Computed values

1. AuSbTe2 (space group R3m, rhombohedral): PET-MAD-S 1.6 (machine-learned potential) bulk modulus B_0 46 GPa
2. C16 Al2Cu, neutral aluminum vacancy, supercell size: 24 atoms, chemical potential limit: Cu-rich: DFT (PBEsol) formation energy 1.2 eV
3. ordered NiGa0.5Al0.5(110) surface (space group Fm-3m, cubic), t_film = 8.1 Å: DFT (r2SCAN) surface energy γ 1.5 J/m^2
4. O2Ti(B) (space group C2/m, monoclinic), (100)-oriented surface, t_film = 17.6 Å: vdW-DF-cx EA 4.7 eV; vs measured: TiO2 (phase not stated): electron affinity 4.2 eV (approximate, solar cell photoanode)
5. CdI2-type Br2Fe (space group P-3m1, trigonal): DFT (PBEsol) near-Fermi-level density of states (DOS, window half-width ≈ 0.2 eV) 0.940 states/eV per atom, average Fermi velocity 1.220 10⁵ m/s, spin polarization near the Fermi level -100 %, largest atomic spin magnetic moment 3.544 Bohr magnetons; vs measured: ordered moment 4.4 μB (CdI2 type, for Fe, extrapolated to 0 K)
6. MgNbO6Ta(100) surface (space group P-421m, tetragonal), t_film = 9.5 Å: SCAN (remark: doubtful: it includes the strain energy of another functional's geometry) surface energy γ 1.2 J/m^2
7. O2Sn (space group P6422, hexagonal): MACE-MPA-0 (machine-learned potential) cell volume per atom 23 Å3/atom; vs measured: O2Sn (P42/mnm): volume 11.92 Å³/atom (diffraction)
8. InGaTe2 (space group P63mc), sheet, 2 layers: r2SCAN+D3(BJ)-ATM calculated bandgap energy 1.2 eV